When trigonal PbSi3C2Ge2 (P3m1) is calculated with PBE, the density of states within about 0.2 eV of the Fermi energy is 0.188 states/eV per atom.
We ran PET-OMat-S (machine-learned potential) on rhombohedral Ti4HfCN4 (R3m) (ε_biax = -2.25% in the (0001) plane, all other strains zero) and found that its elastic strain energy is 20.14 meV/atom and its avg. in-plane stress (+ = tension) is -14.80 GPa.
When AlGa2N3 (P-3m1) is calculated with PBE, the mean atomic volume is 9.3 Å^3/atom.
Experiment gives In0.75Ga0.25P (P63mc) a band gap of 1.6 eV (nanostructure, 10 K, photoluminescence assigned to band-to-band emission). When cubic ordered In0.75Ga0.25P (P-43m) is calculated with PBE+D3(BJ), the calculated direct band gap is 0.840 eV.